According to DFT-r2SCAN, La4NiPt3Zn2 (#8) has an atomic volume of 22.3 Å3/atom.
As measured, unstrained HfSiO4 (I41/amd) has a volume of 10.73 Å³/atom (diffraction). According to DFT-r2SCAN, scheelite-type HfSiO4 (I41/a) (+1.2% biaxial strain in the (110) plane) has an atomic volume of 9.9 Å3/atom.
According to r²SCAN0, CaCoOS (#36) has an atomic volume of 17.1 Å3/atom.
At the HSE06+D3(BJ) level, Th3Te3H3IBr2 (#8) shows an atomic volume of 25.4 Å3/atom.
At the r²SCAN+D4 level, Na3SeO4H (#215) shows an atomic volume of 14.1 Å3/atom.
Measurements on MgIr2 (P63/mmc) find a volume of 16.17 Å³/atom (diffraction). According to optB86b-vdW, MgIr2 (#227) has an atomic volume of 16.5 Å3/atom.
According to DFT-PBEsol, In2GaBSbP3 (Pmm2) has an atomic volume of 22.0 Å3/atom.
According to DFT-r2SCAN, Ag2CdSiSeTe3 (#8) has an atomic volume of 30.0 Å3/atom.
At the rev-vdW-DF2 level, AgRhS2 (R-3m) shows an atomic volume of 19.3 Å3/atom.
According to DFT-HSE06, AuCuGa2O4 (P-6m2) has an atomic volume of 11.5 Å3/atom.
According to optPBE-vdW, YCuSe2 (#166) has an atomic volume of 29.6 Å3/atom.
At the DFT (LDA) level, Zr6CuSn (#200) shows an atomic volume of 20.0 Å3/atom.
According to DFT-r2SCAN, CdSc4Zr (#123) has an atomic volume of 23.6 Å3/atom.
According to DFT-r2SCAN, La3Y2LuSe3S3 (#8) has an atomic volume of 24.4 Å3/atom.
At the r²SCAN-L level, Mg2Zn2S3Se (Pm) shows an atomic volume of 21.8 Å3/atom.
At the optB88-vdW level, Ti3NbCN3 (#99) shows an atomic volume of 10.1 Å3/atom.